Compound & Symmetry & Case & Functional & Remark & Result & measured \\
\hline
(100) AuNb$_4$ surface & C2/m, #12 & d$_{slab}$ = 20.2 Å & HSEsol & - & work function Φ 3.52 eV & - \\
TlPS$_3$ & Immm, #71 & - & HSE & - & theoretical band gap E$_g$ 2.84 eV & - \\
AlIn$_5$P$_2$As$_4$ & P3m1, #156 & Sb$_{P}$ center (next to 3 Al and 1 In), 1 out of 8 & r2SCAN+D3(BJ) & - & substitution energy E$_{sub}$ 0.39 eV & - \\
(100) SnAgPd$_4$ surface & C2/m, #12 & d$_{slab}$ = 12.6 Å & r²SCAN & - & avg. NN distance r$_{NN}$ 2.757 Å; separation of the film's two opposite outermost atomic planes 11.13 Å; separation of the closest pair of atoms 2.728 Å & - \\
(110) lanthanum disilicate surface & C2/m, #12 & d$_{slab}$ = 5.7 Å & HSE & - & theoretical minimum direct energy gap 4.993 eV & - \\
(11$\bar{2}$0) GaMnMoC surface & P$\bar{3}$m1, #164 & d$_{slab}$ = 7.4 Å & r²SCAN & - & avg. NN distance r$_{NN}$ 2.153 Å; separation of the film's two opposite outermost atomic planes 6.329 Å; separation of the closest pair of atoms 1.944 Å & - \\
(110) ZnAgYLa surface & F$\bar{4}$3m, #216 & d$_{slab}$ = 7.7 Å & MACE-MPA-0 (machine-learned potential) & - & E$_{surf}$ 0.79 J/m2 & - \\
Ti$_6$Si$_2$C & P$\bar{6}$2m, #189 & - & MACE-MPA-0 (machine-learned potential) & - & formation energy per atom -0.63 eV per atom & - \\
RaAs$_2$O$_6$ & P$\bar{3}$1m, #162 & - & HSE & - & theoretical minimum direct energy gap 5.581 eV & - \\
NbSc$_2$Ba$_3$O$_9$ & P$\bar{3}$m1, #164 & neutral V$_{Ba}$ center (site 2 of 2), simulation box of 30 atoms & GGA-PBEsol & - & average outward displacement of the defect's nearest neighbors 0.046 Å; maximum change in position of a host atom 0.095 Å & - \\
Ca4AuAg2 & R-3m & neutral C interstitial, 28-atom cell & vdW-DF3-opt2 & - & N(E) within ~0.4 eV of E$_F$ 0.633 states/eV per atom & - \\
Ni$_2$MgAsO$_6$ & R3, #146 & Te$_{As}$ center, 1 out of 4 & HSE & doubtful: the cell isn't fully relaxed & substitution energy E$_{sub}$ -1.05 eV & - \\
(110) PdCo$_2$Fe$_3$ surface & P4/mmm, #123 & d$_{slab}$ = 7.7 Å & rMS-RPBEl & - & N(E) within ~0.2 eV of E$_F$ 0.705 states/eV per atom; spin polarization around the Fermi energy -53.30 %; largest single-site spin moment (m$_{max}$) 3.077 μB & - \\
Y$_3$Sc$_2$Al$_3$O$_{12}$ garnet & - & neutral Sc$_{Y}$ center, simulation box of 80 atoms & DD-PBE0 & - & theoretical largest energy gap near the Fermi level 6.956 eV; theoretical E$_{LUMO}$ − E$_{HOMO}$ 6.956 eV & undoped Y3Sc2Al3O12 (garnet, Ia-3d): band gap 6.0 eV (298 K) \\
RhTa & P4/nmm, #129 & Sn$_{Ta}$ center, 1 out of 16 & GGA-PBEsol & - & substitution energy E$_{sub}$ 0.79 eV & - \\
LuYF$_6$ & Fm$\bar{3}$m, #225 & neutral Y$_{i}$ center, simulation box of 32 atoms & GGA-PBEsol & - & maximum change in position of a host atom 0.677 Å & - \\
GaSe2 & P-1 & sheet, 4 layers & rVV10 & - & ionisation energy 4.91 eV & - \\
SnZnCo & - & slab cut parallel to the (100) plane, ≈10-Å-thick layer with the outermost Co substituted by Mn, indices in the ordered crystal's lattice basis & HSE & doubtful: the cells may be in different spin or electronic states, so their differences needn't come from the stated change & work function Φ 4.43 eV & - \\
BiPd$_9$Fe$_2$ & P4/mmm, #123 & Ag$_{Pd}$ center (site 4 of 4), 1 out of 18 & r2SCAN+rVV10 & - & N(E) within ~0.4 eV of E$_F$ 0.627 states/eV per atom; spin polarization around the Fermi energy -43.80 %; total magnetic moment per cell 18.12 μB; largest single-site spin moment (m$_{max}$) 3.650 μB & - \\
Pb$_5$SSe$_2$Te$_2$ & C2/m, #12 & - & SG4 & - & theoretical largest energy gap near the Fermi level 0.424 eV; theoretical E$_{LUMO}$ − E$_{HOMO}$ 0.424 eV & - \\
AgNi$_2$Ti$_2$ & P4/mbm, #127 & Zr$_{Ti}$ center, 1 out of 12 & LDA & doubtful: it includes the strain energy of another functional's geometry & substitution energy E$_{sub}$ -0.04 eV & - \\
purple plague (AuAl$_2$) & Fm$\bar{3}$m, #225 & Mg$_{Au}$ center, 1 out of 8 & GGA-PBEsol & - & substitution energy E$_{sub}$ 2.96 eV & - \\
Hf3Mn2Pd & P4/mmm & (110) surface, 6.7 Å film & HSEsol & - & work function Φ 4.04 eV & - \\
(100) Ga$_2$In$_3$Mg$_4$ surface & C2/m, #12 & d$_{slab}$ = 9.2 Å & vdW-DF-C09 & - & work function Φ 3.81 eV & - \\
CdCaI$_4$ & C2/m, #12 & neutral I$_{Ca}$ center, 36-atom supercell, referenced to the pure elements & rVV10 & - & ΔE$_f$ 6.04 eV & - \\
Ru3Rh & P-6m2 & - & MACE-MPA-0 (machine-learned potential) & - & Hill-averaged shear modulus G$_H$ 193.2 GPa; Hill Young's modulus E$_H$ 487.3 GPa; second-order elastic constant C$_{11}$ 643.1 GPa; second-order elastic constant C$_{12}$ 208.6 GPa; second-order elastic constant C$_{13}$ 192.0 GPa; second-order elastic constant C$_{33}$ 593.1 GPa & - \\
Mn$_2$RaO$_3$ & C2/m, #12 & Cr$_{Mn}$ center, 1 out of 12 & r2SCAN+rVV10 & - & total magnetic moment per cell 1 μB; largest single-site spin moment (m$_{max}$) 4.121 μB & - \\
(101) Cu$_2$La$_2$Mg surface & P4/mbm, #127 & d$_{slab}$ = 5.2 Å & HSE & - & N(E) within ~0.2 eV of E$_F$ 0.723 states/eV per atom & - \\
wolframite-type magnesium molybdate & P2/c, #13 & Cr$_{Mo}$ center, 1 out of 4 & HSE & - & theoretical largest energy gap near the Fermi level 3.054 eV; theoretical E$_{LUMO}$ − E$_{HOMO}$ 3.054 eV & MgMoO4 (C2/m): optical gap 4.97 eV (the energy at which the edge's Urbach tails converge, from 100 to 500 K, by optical absorption, on a single crystal) \\
Ca2Pt7ZnP3 & I-4m2 & neutral P vacancy (4-fold site), 26-atom cell & r2SCAN+SOC & - & N(E) within ~0.4 eV of E$_F$ 0.319 states/eV per atom & - \\
wurtzstannite CZTS & - & - & GW (G₀W₀@r2SCAN) & doubtful & theoretical largest energy gap near the Fermi level 0.487 eV & - \\
In$_2$Hf & - & slab cut parallel to the (010) plane, ≈14-Å-thick layer & SCAN+rVV10 & - & N(E) within ~0.2 eV of E$_F$ 0.362 states/eV per atom & - \\